DFT results

DFT (PBEsol) run on O2SbSe2V (Cmmm, No. 65) finished: volume = 17 Å³/atom
PET-OMat-S (machine-learned potential) run on Cd3ZnS3Se (P3m1) finished: volume = 26 Å³/atom
PET-MAD-S 1.6 (machine-learned potential) run on silica (Ima2, No. 46), +0.8% (001) biaxial strain finished: volume = 18 Å³/atom [experiment: unstrained SiO2 (P3221): volume = 12.56 Å³/atom (298 K, diffraction)]
DFT (PBEsol) run on shandite-type Pb2Pd3S2, ε_[11-20] = -2%, uniaxial finished: volume = 20 Å³/atom